Calculated properties

| crystal | symmetry | functional | modulus of rigidity (G) [GPa] | E-modulus [GPa] | measured |
|---|---|---|---|---|---|
| monoclinic CoNi2Sn4 | #12 | DFT-r2SCAN | 55 | 143 | - |
| rhombohedral ZnAl4As4Se | #160 | DFT-r2SCAN | 42 | 105 | - |
| bixbyite-type diiron trioxide | - | DFT-r2SCAN | 77 | 204 | Fe2O3 (R-3c): Young's modulus 228 GPa (298 K); Fe2O3 (hematite, R-3c): shear modulus 91 GPa (298 K) |
| Cu11Mn13O32 | C2/m | DFT-r2SCAN | 58 | 156 | - |
| cubic promethia | #206 | DFT-r2SCAN | 55 | 146 | - |
| cubic Bi12GeO20 | #197 | DFT-r2SCAN | 33 | 84 | shear modulus 32 GPa, Young's modulus 82 GPa |
| Co2NbGa | Fm-3m | DFT-r2SCAN | 100 | 257 | - |
| triclinic Ga4Sn3O12 | #2 | r2SCAN+rVV10 | 66 | 180 | - |
| monoclinic BaV3O8 | #11 | r2SCAN+U+rVV10 | 33 | 87 | - |
| hexagonal Fe3SnGe2 | #191 | DFT-r2SCAN | 60 | 153 | - |
| tetragonal CuAl8 | #139 | DFT-r2SCAN | 43 | 113 | - |
| matlockite-type barium chlorofluoride | #129 | DFT-r2SCAN | 21 | 54 | - |